According to SevenNet-0 (machine-learned potential), tetragonal Au₄Mn(110) (space group I4/m) (9.1 Å thick film) has a specific surface energy of 0.8 J/m².
At the r2SCAN level, an In substitutional (In_Ge) in trigonal Ge (space group P-3m1) ((0001)-oriented, in-plane biaxial strain of -2%, 1 of 36 sites doped) (remark: doubtful: it includes the strain energy of another functional's geometry) shows a substitution energy of 0.5 eV.
At the HSE06 level, the (110) surface of chalcopyrite CuInS2 (space group I-42d) (3.9 Å film) shows a calculated smallest direct gap of 2.461 eV. Experimentally, bulk CuInS2 (chalcopyrite, I-42d) has a band gap of 1.55 eV (single crystal, 4.2 K, photoluminescence).
At the r2SCAN+D3(BJ) level, monoclinic GeN₂OSi(100) (space group P2₁) (9.7 Å thick film) shows an IP of 7.0 eV.
According to PBE+D3(BJ), trigonal Bi₂SbTe₃ (space group P3m1) has a unit-cell edge length a of 4.383 Å and a unit-cell edge length c of 23.67 Å.
At the PBEsol level, monoclinic C₅Ta₃W₃ (space group Cm) shows a V/N of 11 Å^3/atom.
According to PBE, Hf2SiGeO8 (space group P-1) has a direction-averaged hole mass m_h (harmonic mean) of 2.077 m_e and an E_mix (ref. Hf₃GeO₈ and Si₃GeO₈, both C2/m) of 64.46 meV atom⁻¹.
At the PBE level, orthorhombic Ge₄NbTi (space group F222) shows a unit-cell edge length a of 5.055 Å, a b-axis lattice constant of 8.708 Å, a unit-cell edge length c of 8.896 Å, a ρ_calc of 7.315 g/cm³, a mean nearest-neighbor separation of 2.651 Å and an average distance d_avg from Ti to the 10 nearest atoms of 2.811 Å.
At the MACE-MPA-0 (machine-learned potential) level, monoclinic Bi₄Sb₄Se₁₁Te (space group Pm) (remark: doubtful: it includes the strain energy of another functional's geometry) shows an E_mix (ref. BiSbTe₃ and BiSbSe₃, both C2/m) of -2.879 meV atom⁻¹.
At the SevenNet-0 (machine-learned potential) level, monoclinic Al₂AsBi₂In(010) (space group Cm) (4.5 Å thick film) shows a specific surface energy of 0.3 J/m².
At the PBEsol level, a 2D sheet of Bi₂S₃Sb₂Te₃ shows a CBM depth below vacuum of 4.8 eV.
According to MACE-MPA-0 (machine-learned potential), orthorhombic Ba₂Hf₃O₉Sr (space group Cmmm) has a V/N of 15 Å^3/atom.
According to MACE-MPA-0 (machine-learned potential), trigonal AgInNi (space group P3m1) has a C44 of 24.53 GPa, a ν (Hill average) of 0.391, a polycrystalline P-wave velocity of 3.770 km s⁻¹, an aggregate shear-wave velocity V_S of 1.593 km s⁻¹ and a Debye temperature derived from elastic moduli of 210.4 K.
At the PBEsol level, Sb substituting for Cu (Sb_Cu) in tetragonal Al₂CuO₄ (space group I4₁/amd) (1 out of 4) shows an average DOS within approximately ±0.4 eV of the Fermi level of 0.343 states/eV per atom, a spin polarization near the Fermi level of -20.83 % and a maximum local spin moment of 0.307 μB.
At the PET-OMat-S (machine-learned potential) level, a neutral Li interstitial in In2Ga2SSe3 (space group P3m1) (32-atom cell, from the pure elements) (remark: doubtful: it includes the strain energy of another functional's geometry) shows a formation enthalpy of -1.0 eV.
According to LDA, tetragonal Ag₃Ni (space group P4/mmm) has a calculated bandgap of 0.0 eV.
At the rev-vdW-DF2 level, Cd substituting for Ag (Cd_Ag) in cubic AgIn₂Na₃ (space group Fd-3m) (1 out of 4) shows an average DOS within approximately ±0.4 eV of the Fermi level of 0.348 states/eV per atom.
According to PBEsol, monoclinic Ni₃Pt₂(001) (space group C2/m) (4.1 Å thick film) has a mean nearest-neighbor separation of 2.473 Å, a geometric slab thickness excluding atomic radii of 2.895 Å and a shortest interatomic distance d_min of 2.473 Å.
At the PBE0@PBE level, a 2D sheet of monoclinic GaIn₃SSe₃ (space group Pm) (1L) (remark: doubtful) shows a CBM depth below vacuum of 3.6 eV.
At the PBEsol level, rhombohedral Al₅AsN₂P₂ (space group R3m) shows a unit-cell edge length a of 3.569 Å, a unit-cell edge length c of 44.87 Å, a ρ_calc of 3.016 g/cm³, a mean nearest-neighbor separation of 2.117 Å and a shortest interatomic distance d_min of 1.884 Å.
At the LDA level, TiP (space group P63/mmc) shows an average DOS within approximately ±0.2 eV of the Fermi level of 0.355 states/eV per atom.
At the vdW-DF-cx level, Si2GeO6 (space group C222) shows a V/N of 15 Å^3/atom.
At the PBE+D3 level, a sheet of Sb2SSeTe (space group P21/m) (2 layers) shows an electron effective mass m* of 0.12 m_e.
At the r2SCAN level, a neutral P vacancy in NaPF6 (space group R-3) (32-atom cell) shows a total spin moment m_s of the cell of 5 μB and a maximum local spin moment of 0.797 μB.
According to RPBE, a neutral In-site vacancy (V_In) in tetragonal Ag₆InSn (space group P4/mmm) (32-site supercell, all Δμ = 0 relative to the elemental phases) (remark: doubtful: it includes the strain energy of another functional's geometry) has a formation enthalpy of 0.7 eV.
According to PBE, PdCo6AgIn4 (space group Pmm2) has a ρ_calc of 8.277 g/cm³, a mean nearest-neighbor separation of 2.561 Å, a unit-cell edge length a of 4.539 Å, a b-axis lattice constant of 5.120 Å, a unit-cell edge length c of 8.867 Å and an average distance d_avg from Co to the 10 nearest atoms of 2.621 Å.
At the PBE level, D022 Al₃Nb(100) (7.6 Å thick film) shows an average DOS within approximately ±0.2 eV of the Fermi level of 0.597 states/eV per atom.
According to HSE06, zinc-blende SiGe (space group F-43m) has a calculated bandgap of 1.1 eV. As measured, Si0.5Ge0.5 (alloy, amorphous) has an optical gap of 1.43 eV (film, hydrogenated a-Si,Ge:H, about 50 at.% Ge, magnetron sputtered, Tauc plot).
According to r2SCAN, a neutral Na-site vacancy (V_Na) in monoclinic LiN₃Na₂O₆ (space group Cm) (24-site supercell, all Δμ = 0 relative to the elemental phases) (remark: doubtful: it includes the strain energy of another functional's geometry) has a formation enthalpy of 4.2 eV.
At the LDA level, cubic AlNbRu₂(110) (space group Fm-3m) (8.6 Å thick film) shows a mean nearest-neighbor separation of 2.564 Å, a geometric slab thickness excluding atomic radii of 6.677 Å and a shortest interatomic distance d_min of 2.504 Å.
At the rSCAN level, trigonal CdHgTe₂(11-20) (space group P3m1) (11.5 Å thick film) (remark: doubtful: it includes the strain energy of another functional's geometry) shows a specific surface energy of 0.2 J/m².
According to PBE+D2, S substituting for N (S_N) (site 5 of 6) in monoclinic Al₄GaInN₆ (space group Cm) (with 16.7% sulfur) (remark: doubtful) has a total spin moment m_s of the cell of 0.091 μB and a maximum local spin moment of 0.017 μB.